Computed values

compound; symmetry; case; functional; remark; result; measured
Ni2TiSn; Fm-3m; -; DFT-PBEsol; -; volume 14 Å³/atom; volume = 14.11 Å³/atom (diffraction)
RbNi2In9; P6/mmm; -; r2SCAN+rVV10; -; net moment 0.0 μB/atom; -
wolframite indium niobate; -; -; the study of doping limits (r2SCAN, against HSE06's band edges); -; n-type doping limit below the conduction-band bottom 0.27 eV; -
Zr5TaSi4; P4/m; (111) surface; r2SCAN+rVV10; -; work function 4.2 eV; -
GaSiO3; P-31m; -; DFT (r2SCAN); -; "depth of the self-trapped hole's level 1.87 eV; hole self-trapping energy 0.51 eV; depth of the level of a hole self-trapped on O 0.00 eV"; -
UIrGe; Pnma; (210) surface; PET-MAD, on structures that it relaxed and DFT didn't; on (210), next to Ir and U; "barrier to splitting adsorbed H2 by a learned potential, which relaxed the structures 0.18 eV; transition-state energy for splitting H2 by a learned potential, which relaxed the structures -0.21 eV; energy of H2's fragments side by side by a learned potential, which relaxed the structures -1.34 eV"; -
Tl3VO4; Imm2; -; DFT (r2SCAN); -; net moment 0.0 μB/atom; -
IrPt2; P-3m1; S_i; DFT (r2SCAN); -; "binding energy of one added S atom -2.12 eV; volume that one added S atom takes up 22.1 Å³; change of the cell's net moment with one S atom added 0.00 μB"; -
Cu2InAlTe4; I-4; neutral Cu vacancy, Cu-rich; r2SCAN+rVV10; -; defect formation energy 0.2 eV; -
Cu8Zn7Mo12O48; P1; V_O^×, O-rich; DFT (r2SCAN); -; defect formation energy 3.4 eV; -
orthorhombic calcium hafnate; -; -; DFT (r2SCAN); no self-trapped carrier was found; "electron self-trapping energy 0.00 eV; self-trapping energy of an electron on a metal or metalloid 0.00 eV"; -
holmium orthoferrite perovskite; -; (121) surface; r2SCAN+U; -; adsorption energy of NH3 on a metal or metalloid ion -1.28 eV; -
Sb6As2Te3; R-3m; -; r2SCAN+D4; -; energy of formation 0.0 eV/atom; -
lutetium oxyiodide (LuOI); P4/nmm; start: r²SCAN, carriers: holes; G0W0 from r2SCAN, with spin-orbit coupling where it matters, at 300 K; -; density-of-states mass of the holes by G0W0 0.92 mₑ; -
Gd3N2Se; P-3m1; -; DFT (r2SCAN); -; "shear modulus 80 GPa; Young's modulus 197 GPa"; -
Ba2MoO3F4; Cc; -; DFT (r2SCAN); -; net moment 0.0 μB/atom; -
tetragonal La2CoO4; I4/mmm; -; DFT (r2SCAN); -; bulk modulus 157 GPa; -
Bi2Mg4O9; P-3c1; -; hybrid DFT (HSE06); -; calculated least direct gap 2.84 eV; -
LaIr2Ge2; P4/nmm; (111) surface; r2SCAN+rVV10; -; surface energy 1.7 J/m2; -
Sc2MgRh4Ge3; P-4m2; (102) surface; DFT (r2SCAN); perhaps lowered by a distortion; surface energy 1.2 J/m2; -
ScRhSb; F-43m; (210) surface; DFT (r2SCAN); -; surface energy 1.4 J/m2; -
Fe3InGe2; P6/mmm; (10-10) surface; DFT (r2SCAN); -; surface energy 1.4 J/m2; -
Pt8In; I4/mmm; (301) surface; the study of adsorption in HSE06+D4 (starting from r2SCAN's structures); -; "adsorption energy of H by HSE06+D4 -0.76 eV; adsorption energy of CO by HSE06+D4 -2.11 eV; adsorption energy of H less that of CO by HSE06+D4 1.35 eV"; -
Ag4CdSi2S7; Cc; -; a fit to the RPA's screening (on r2SCAN's bands); -; inverse range of the screening 1.27 Å⁻¹; -